Calculated properties

Se (elemental selenium) [Pbam, No. 55] / r²SCAN+rVV10 / volume: 24.6 Å³/atom; vs experiment: Se (P21/c): volume 30.13 Å³/atom (diffraction)
ZrTiSn2S8 [P2/m] / PBE+D3(BJ) / volume: 21.3 Å³/atom
SnSiC2 [R3m, No. 160] / PBE+D3 / volume: 13.9 Å³/atom
SiSe2 (silicon(IV) selenide) [P6_222, No. 180] / PBEsol / volume: 31.4 Å³/atom; vs experiment: SiSe2 (Ibam): volume 28.25 Å³/atom (diffraction)
InGaSe2 [P-6m2] / PBE+D3(BJ) / volume: 26.8 Å³/atom
SiWO5 [Pmma, No. 51] / PBEsol / volume: 10.9 Å³/atom
wurtzite aluminium nitride / PW91 / volume: 10.7 Å³/atom; vs experiment: volume 10.43 Å³/atom (diffraction)
NiAuIn2 [P2/m] / PBEsol / volume: 19.3 Å³/atom
Cs2Tl2Br3Cl3 [Fmm2, No. 42], +1.6% [010] uniaxial strain / PBEsol / volume: 36.3 Å³/atom
PbSb2Te4 [R-3m, No. 166], ε_biax = +3% in the (0001) plane / rev-vdW-DF2 / volume: 34.1 Å³/atom
monoclinic hafnium(IV) oxide [P2_1/c, No. 14] / PBE / volume: 11.7 Å³/atom; vs experiment: volume 11.53 Å³/atom (diffraction)
LaSbIn2O6 [P-3m1] / PBEsol / volume: 15.0 Å³/atom
Na (elemental sodium) [Im-3m, No. 229] / PBEsol / volume: 36.3 Å³/atom; vs experiment: volume 39.49 Å³/atom (293 K, diffraction)
Fe2Co2PdNi3 [Pmm2], +1% biaxial strain in the (001) plane / EAM (force field) / volume: 11.8 Å³/atom
SiGe [P3m1], -0.5% uniaxial strain along [1-100] / LDA / volume: 20.8 Å³/atom
ScSnSe2I [I-4m2, No. 119], +3% [001] uniaxial strain / PET-OMAD-S (machine-learned potential) / volume: 32.7 Å³/atom
Mn2NCl [P3m1, No. 156] / AM05 / volume: 12.5 Å³/atom
KAgIn2Se4 [I-4], at 2 GPa / SevenNet-l3i5 (machine-learned potential) / volume: 28.3 Å³/atom
InGa3AlSb5 [R3m, No. 160], ε_biax = +1% in the (0001) plane / PBE / volume: 31.8 Å³/atom
TiNbAl4 [Amm2, No. 38] / PW91 / volume: 16.5 Å³/atom
BeZn3S4 [P3m1, No. 156], ε_biax = -1% in the (11-20) plane / r²SCAN / volume: 18.1 Å³/atom
Ti8Al4CN3 [P-3m1, No. 164] / CHGNet 0.3.0 (machine-learned potential) / volume: 13.5 Å³/atom
WRuN [P4/nmm, No. 129], -1.2% [100] uniaxial strain / r²SCAN / volume: 11.4 Å³/atom
Ce3ZrO8 [P4/mmm, No. 123], relaxed from P-4m2 / PBE+U / volume: 13.0 Å³/atom